Calculated properties

1. Al7P3As4 (Cm): MACE-MPA-0 (machine-learned potential) bulk modulus B0 90 GPa
2. Hf2WTiC4 (R3m), (11-20) surface, 4.7 Å film: HSE12s work function φ 3.96 eV
3. SrMg5Y4 (P4/mmm), neutral Mg vacancy (site 3 of 3), 40-atom cell, from the pure elements: DFT-LDA (remark: doubtful: it includes the strain energy of another functional's geometry) energy of formation 1.79 eV
4. Ag2CuPTe4 (I-4), Au substituting for Ag (site 2 of 2), 1 in 8: r2SCAN meta-GGA ΔE_sub 0.25 eV
5. Heusler AlPd₂Sc, (110) surface, film thickness 4.5 Å: HSE06 hybrid DFT calculated VBM–CBM gap 0.00 eV
6. ClKORb₂ (Cmcm, No. 63), (110) surface, film thickness 11.8 Å: HSE06 hybrid DFT calculated VBM–CBM gap 1.78 eV
7. Pd2Ni3 (R-3m), (10-11) surface, 4.5 Å film: PBEsol+DMFT largest screened d-shell local moment in the paramagnetic phase 0.833 Bohr magnetons, largest unscreened (instantaneous) d-shell local moment 1.052 Bohr magnetons, quasiparticle mass renormalization 3.251
8. Ca2Pd3Ag (R-3m), neutral Ag vacancy, 24-atom cell: vdW-DF2 N(E) within ~0.4 eV of EF 0.427 states/eV per atom
9. C₂CuF₆O₆S₂ (P1̄, No. 2), freestanding sheet, 2 monolayers: r2SCAN+D4 hole conductivity effective mass (directional harmonic mean) 2.655 mₑ, largest on-site spin moment 0.756 Bohr magnetons
10. wurtzite InSb (P63mc), Br substituting for Sb, 1 in 24: DFT (PBEsol) cell parameter a 4.623 angstrom, cell parameter along the c axis 7.554 angstrom, ⟨dNN⟩ (dopant site, 4-fold coordination) 2.992 angstrom, lattice volume change on a per-atom basis 0.873 %
11. perovskite FeO₃Sr, Al incorporated on the Fe sublattice (Al(Fe)), substitution level 1/8: PBEsol+DMFT largest screened d-shell local moment in the paramagnetic phase 3.726 Bohr magnetons, largest unscreened (instantaneous) d-shell local moment 3.888 Bohr magnetons
12. imiterite (Ag2HgS2) (P21/c): DFT (PBEsol) volume per atom 19.7 Å3/atom; vs measured: volume = 20.34 Å³/atom (diffraction)
13. Al₂Hf₆Ru (P6̄2m, No. 189): AM05 N(E) within ~0.4 eV of EF 0.963 states/eV per atom
14. SrIrCoB2 (I-4m2): HSE12s calculated VBM–CBM gap 0.00 eV
15. CmPd3, (111) film, about 7 Å thick, with Zr for the outermost Cm: HSE06 hybrid DFT work function φ 4.68 eV
16. NNi₆Pd₂ (Fm3̄m, No. 225), (111) surface, film thickness 16.9 Å: r2SCAN+rVV10 γ_surf 2.26 J m-2
17. CaCuO₂ (P4/mmm, No. 123), Te incorporated on the Cu sublattice (Te(Cu)), substitution level 1/8: r2SCAN+SOC N(E) within ~0.4 eV of EF 0.133 states/eV per atom
18. Al₄Au₂SiY (P4/nmm, No. 129), In incorporated on the Au sublattice (In(Au)) (5-fold site), substitution level 1/8: r2SCAN+D3(BJ)-ATM+SOC N(E) within ~0.4 eV of EF 0.194 states/eV per atom
19. AuTa₃V₈ (P3m1, No. 156), neutral missing Ta atom (Va(Ta)) (next to 1 Au, 3 Ta and 12 V), 36-site supercell: r2SCAN meta-GGA N(E) within ~0.4 eV of EF 1.016 states/eV per atom
20. Cd6S4SeTe (R3), Al substituting for Cd (next to 3 S and 1 Se), 1 in 12: DFT-LDA (remark: doubtful: it includes the strain energy of another functional's geometry) ΔE_sub 0.19 eV
21. TaNb5Ir2 (P-4m2), neutral Ir-on-Ta antisite, 32-atom cell: HSE06 hybrid DFT N(E) within ~0.4 eV of EF 0.534 states/eV per atom
22. AuAg5Zn6 (Cmmm), Al substituting for Zn (next to 6 Ag and 2 Au), 1 in 18: SG4 N(E) within ~0.4 eV of EF 0.241 states/eV per atom
23. In2Al2GaP3S3 (Pmm2): PET-MAD-S 1.6 (machine-learned potential) ΔHf -0.72 eV atom⁻¹
24. GeNO₂ (Pm, No. 6), neutral missing N atom (V(N)) (site 1 of 2), 32-site supercell: DFT-LDA total magnetization of the cell 3 Bohr magnetons